First-principles data

Q: What does r²SCAN+D4 give for Zr in #166?
A: The K0 is 91 GPa.
When Zr (hcp, P63/mmc) is measured, the bulk modulus is 89.8 GPa (polycrystal, 298 K).

Task: estimate the r²SCAN result for V₆SiC₃ in #11.
Answer: K0 244 GPa

Task: estimate the r²SCAN result for Be2SiO4 in Pc.
Answer: K0 144 GPa
Measurements on Be2SiO4 (R-3) find a bulk modulus of 212.8 GPa (isotropic average of measured elastic constants).

Q: What does r²SCAN give for YAl₃N₄ in #186?
A: The K0 is 173 GPa.

Task: estimate the r²SCAN result for K2GaAlO4 in Pbca.
Answer: K0 66 GPa

Task: estimate the r²SCAN result for SmAc₃Be₄O₁₀ in #1.
Answer: K0 146 GPa

Q: What does r²SCAN give for LiAl₃Si₆ in #65?
A: The K0 is 88 GPa.

Q: What does r²SCAN give for TlBaLaSi₃O₉ in #2?
A: The K0 is 67 GPa.

Task: estimate the r²SCAN+U result for SrMn(CO₃)₂ in #176.
Answer: K0 87 GPa

Task: estimate the r²SCAN result for MoRe2N in P-6m2.
Answer: K0 375 GPa

Task: estimate the r²SCAN result for Rh₃Ir₂Al₅ in #166.
Answer: K0 229 GPa

Task: estimate the PBEsol result for TbAu₃In₂ in #194.
Answer: K0 104 GPa

Q: What does r²SCAN give for Li₅Ni₄GaTi₂O₁₂ in #5?
A: The K0 is 153 GPa.

Q: What does r²SCAN+D4 give for GaSiS in R-3m?
A: The K0 is 42 GPa.

Q: What does r²SCAN give for Mg₂WMoN₄ in #187?
A: The K0 is 272 GPa.

Q: What does r²SCAN give for ScTi₂B₄C in #194?
A: The K0 is 231 GPa.

Task: estimate the PBEsol result for MgCu2 in Fd-3m.
Answer: K0 105 GPa
Experiment gives it a bulk modulus of 88 GPa.

Q: What does r²SCAN give for YIrTeS₂ in #62?
A: The K0 is 88 GPa.

Task: estimate the r²SCAN+rVV10 result for Al₅Nb₃O₁₂ in #165.
Answer: K0 201 GPa

Q: What does PBEsol give for Sn₄AsSe₃ in #166?
A: The K0 is 60 GPa.

Q: What does r²SCAN give for Fe8Co3Cu in P4/mmm?
A: The K0 is 188 GPa.

Q: What does PBEsol give for CsPt2SnGe in I4mm?
A: The K0 is 42 GPa.

Task: estimate the r²SCAN result for KIr₃Te₈ in #2.
Answer: K0 33 GPa

Q: What does r²SCAN give for Cu₅Te₄ in #38?
A: The K0 is 47 GPa.